r²SCAN gives AlMo3W3Ta [R3, rhombohedral] (at the lattice parameters of TaNb3Mo3Al) an ab-plane electron-phonon resistivity at 300 K of 71.37 uOhm cm, an e-ph resistivity at 300 K (I ∥ c) of 71.00 uOhm cm, an electron-phonon interaction constant lambda of 1.135 and an electron mean free path at 300 K of 1.788 nm. HSE gives AgCsF6 [R-3m, rhombohedral] (at 1.5 GPa) a calculated VBM–CBM gap of 3.6 eV. HSE gives AlTlZnSe3Te [P1, triclinic] ((001) plane strained biaxially by -1.5%) a unit cell dimension a of 5.631 Å, a b-axis lattice constant of 5.656 Å, a cell parameter along the c axis of 7.145 Å, a mass per unit volume of 5.684 g/cc, a ⟨dNN⟩ of 2.485 Å and a minimum first-shell coordination distance d_min of Se of 2.400 Å. r²SCAN gives In2Au2Sb [P-3m1, trigonal] a unit cell dimension a of 4.465 Å, a cell parameter along the c axis of 6.982 Å, a mass per unit volume of 10.27 g/cc, a ⟨dNN⟩ of 2.812 Å, a minimum first-shell coordination distance d_min of Au of 2.769 Å and a first-shell Au bond distance (max.) of 2.981 Å. HSE predicts that ordered Sc0.75Al0.25N [Pm-3m, cubic] ((001) plane strained biaxially by +1.5%) has a mass per unit volume of 4.129 g/cc, a ⟨dNN⟩ of 2.186 Å, a minimum first-shell coordination distance d_min of N of 2.186 Å, a first-shell N bond distance (max.) of 2.238 Å and an out-of-plane strain ε⊥ for the (001) orientation of -0.876 %. r²SCAN gives AlGa2P3 [P6_3mc, hexagonal] a mass per unit volume of 3.524 g/cc, a ⟨dNN⟩ of 2.362 Å, a unit cell dimension a of 3.851 Å, a cell parameter along the c axis of 19.04 Å and a mean bond length between the P site and its 4 nearest neighbours of 2.365 Å. rVV10 predicts that PbGeCl2I2 [P-1] has an effective mass of electrons of 0.45 m_0. r²SCAN predicts that Mn2FeNi [Pmm2] (at 6 GPa) has a V/N of 10 Å³/atom. GGA-PBEsol predicts that Al2InNAs2 [P3m1, trigonal] has a Hill shear modulus of 37.28 GPa, a Young's modulus (Voigt–Reuss–Hill average) of 97.22 GPa, a C11 of 138.8 GPa, a C12 of 56.49 GPa, a C13 of 47.36 GPa and a C33 of 164.6 GPa. HSE predicts that NbS [P-6m2, hexagonal] ((10-10) plane strained biaxially by +1%) has a lowest optical phonon frequency at Γ (imaginary shown as negative) of 363.7 1/cm. GGA-PBEsol predicts that GaAl2InSc2N6 [Pm, monoclinic] has a ΔEf of -1.0 eV per atom. PET-OMat-S (machine-learned potential) gives VRuCuAu [Pmmm] a ΔEf of 0.0 eV per atom. PET-OMat-S (machine-learned potential) gives LiPdBa2 [R3m, rhombohedral] (at the lattice parameters of Ba2NiLi) a lowest optical phonon frequency at Γ (imaginary shown as negative) of 25.59 1/cm. r²SCAN gives Mg3BeSe4 [I-42m, tetragonal] (remark: without LO-TO splitting) a highest Γ-point phonon frequency of 451 1/cm. HSE gives AuCs5Cl4 [I4/mmm, tetragonal] (at the lattice parameters of Cs5AuBr4) a calculated VBM–CBM gap of 3.3 eV. LDA gives Bi3SbSe6 [Pm] (remark: doubtful: it includes the strain energy of another functional's geometry) a mixing enthalpy with respect to R-3m Bi2Se3 and R-3m Sb2Se3 of 2.054 meV atom⁻¹. rVV10 predicts that SnMoS4 [Cm] (on the lattice of SnMoSe4) has a density of states within about 0.2 eV of the Fermi energy of 0.453 states/eV per atom. HSE06+D3 predicts that ZrHfS2Se2 [Cm, monoclinic] (uniaxial strain ε = +2% along [010]) has a calculated minimum vertical band gap of 1.460 eV, an energy difference ΔE with respect to the unstrained lattice of 3.493 meV atom⁻¹ and a uniaxial stress (tension positive) of 2.339 GPa. GFN1-xTB (tight binding) predicts that zinc-blende AlP (under +1.5% shear between [110] and [001]) has an energy difference ΔE with respect to the unstrained lattice of 0.724 meV atom⁻¹ and a τ of 0.722 GPa. GGA-PBEsol predicts that HfScN2 [P6_3/mmc, hexagonal] (remark: without LO-TO splitting) has a highest Γ-point phonon frequency of 622 1/cm. GGA-PBEsol predicts that hexagonal diamond Si [P63/mmc] (+1.5% biaxial strain in the (0001) plane, other dimensions held) (remark: without LO-TO splitting) has a highest Γ-point phonon frequency of 492 1/cm. Experimentally, unstrained Si (4-layer polytype, P63/mmc) has a highest zone-centre phonon of 516 cm⁻¹ (powder, Raman at room temperature). r²SCAN predicts that 1T-PdSe2 (uniaxial strain ε = -1% along [0001]) has a density of states within about 0.2 eV of the Fermi energy of 0.379 states/eV per atom, an average electron speed at the Fermi level of 5.084 10⁵ m/s, an energy difference ΔE with respect to the unstrained lattice of 0.190 meV atom⁻¹ and a uniaxial stress (tension positive) of -0.320 GPa. MACE-MPA-0 (machine-learned potential) gives ordered Mg0.4Zn0.6O [R3m, rhombohedral] a Hill shear modulus of 44.73 GPa, a Young's modulus (Voigt–Reuss–Hill average) of 119.8 GPa, a C11 of 204.2 GPa, a C12 of 94.10 GPa, a C13 of 76.75 GPa and a C33 of 209.5 GPa. r2SCAN+D3(BJ) predicts that InSb3STe3Se2 [Cm] has a mass per unit volume of 5.894 g/cc, a ⟨dNN⟩ of 2.755 Å, a unit cell dimension a of 19.88 Å, a b-axis lattice constant of 4.111 Å, a cell parameter along the c axis of 7.313 Å and a conventional-cell β of 96.83 °.